Task: estimate the r²SCAN+rVV10 result for rhombohedral ordered CdSe0.8S0.2 (R3m).
Answer: modulus of rigidity 15 GPa and elastic modulus (E) 41 GPa

Q: What does DFT (r2SCAN) give for LiMgPdSn-type VFeCoAl?
A: The modulus of rigidity is 125 GPa and the elastic modulus (E) is 304 GPa.

Q: What does DFT (r2SCAN) give for orthorhombic Sr2Ag6In (Cmcm)?
A: The modulus of rigidity is 19 GPa and the elastic modulus (E) is 51 GPa.

Q: What does DFT (r2SCAN) give for LaNi (Cmcm)?
A: The modulus of rigidity is 13 GPa and the elastic modulus (E) is 36 GPa.

Q: What does DFT (r2SCAN) give for monoclinic Li4Cu3Mn3Sn2O16 (Cm)?
A: The modulus of rigidity is 69 GPa and the elastic modulus (E) is 180 GPa.

Q: What does r²SCAN+U give for triclinic Mg14HgFeSi8O32 (P-1)?
A: The modulus of rigidity is 76 GPa and the elastic modulus (E) is 190 GPa.

Q: What does DFT (r2SCAN) give for TiSb2 (I4/mcm)?
A: The modulus of rigidity is 55 GPa and the elastic modulus (E) is 137 GPa.

Task: estimate the DFT (r2SCAN) result for orthorhombic Mg3RhIn (Cmcm).
Answer: modulus of rigidity 29 GPa and elastic modulus (E) 75 GPa

Q: What does DFT (r2SCAN) give for MnPt4Zn3 (I4/mmm)?
A: The modulus of rigidity is 72 GPa and the elastic modulus (E) is 191 GPa.

Task: estimate the DFT (r2SCAN) result for C54-titanium disilicide.
Answer: modulus of rigidity 123 GPa and elastic modulus (E) 290 GPa
Experimentally, it has a shear modulus of 116.9 GPa (single crystal, Hill average of Nakamura's measured elastic constants) and a Young's modulus of 278.1 GPa (single crystal, Hill average of Nakamura's measured elastic constants).

Q: What does DFT (r2SCAN) give for B2 NiGa (Pm-3m)?
A: The modulus of rigidity is 50 GPa and the elastic modulus (E) is 138 GPa.

Q: What does DFT (r2SCAN) give for cubic AgCd2 (Fm-3m)?
A: The modulus of rigidity is 3 GPa and the elastic modulus (E) is 8 GPa.

Q: What does DFT (r2SCAN) give for trigonal Mg2Al2Te2S3 (P-3m1)?
A: The modulus of rigidity is 16 GPa and the elastic modulus (E) is 40 GPa.

Task: estimate the r²SCAN+rVV10 result for rhombohedral MnGe2Se4 (R-3m).
Answer: modulus of rigidity 23 GPa and elastic modulus (E) 58 GPa

Q: What does DFT (r2SCAN) give for MgTi3N (Pm-3m)?
A: The modulus of rigidity is 86 GPa and the elastic modulus (E) is 216 GPa.

Q: What does r²SCAN+U give for Cu20O8(AsO4)7(SO4) (P1)?
A: The modulus of rigidity is 42 GPa and the elastic modulus (E) is 108 GPa.

Task: estimate the r²SCAN+rVV10 result for Ta3Sb (Pm-3n).
Answer: modulus of rigidity 96 GPa and elastic modulus (E) 249 GPa

Task: estimate the DFT (r2SCAN) result for triclinic BaGa2GeS6 (BGGS) (P1).
Answer: modulus of rigidity 18 GPa and elastic modulus (E) 47 GPa

Q: What does DFT (r2SCAN) give for Ce2Mn2Co15 (R-3m)?
A: The modulus of rigidity is 42 GPa and the elastic modulus (E) is 115 GPa.

Task: estimate the r²SCAN+U result for triclinic YZn15V16O48 (P1).
Answer: modulus of rigidity 46 GPa and elastic modulus (E) 125 GPa

Task: estimate the DFT (PBEsol) result for cubic Hf4CoAg (F-43m).
Answer: modulus of rigidity 35 GPa and elastic modulus (E) 97 GPa

Q: What does DFT (r2SCAN) give for triclinic Pb3TiO5 (P1)?
A: The modulus of rigidity is 13 GPa and the elastic modulus (E) is 33 GPa.

Q: What does DFT (r2SCAN) give for tribasic magnesium phosphate-III?
A: The modulus of rigidity is 55 GPa and the elastic modulus (E) is 140 GPa.

Task: estimate the DFT (r2SCAN) result for half-Heusler TiPtGe (F-43m).
Answer: modulus of rigidity 67 GPa and elastic modulus (E) 178 GPa